| formula | symmetry | theory | shear modulus [GPa] | Young's modulus [GPa] | experiment |
|---|---|---|---|---|---|
| Na₃CuO₂ | Ibam | r2SCAN meta-GGA | 32 | 81 | - |
| Ca4SiN4 | P21/c | r2SCAN meta-GGA | 49 | 126 | - |
| Mo₁₆Ni₃₁Ru | Fmm2 | r2SCAN meta-GGA | 102 | 271 | - |
| Sc₄Se₅S | C2/m | r2SCAN meta-GGA | 32 | 79 | - |
| Fe15Pt40As | P1 | r2SCAN meta-GGA | 60 | 166 | - |
| β-Ga₂O₃ | - | r2SCAN meta-GGA | 80 | 208 | shear modulus 79.9 GPa (single crystal, resonant ultrasound spectroscopy), Young's modulus 228 GPa (β, single crystal) |
| Pd₅Pt₅Al₂ | C2/m | r2SCAN meta-GGA | 65 | 176 | - |
| Ca3Co2O7 | Cmc21 | r2SCAN meta-GGA | 70 | 184 | - |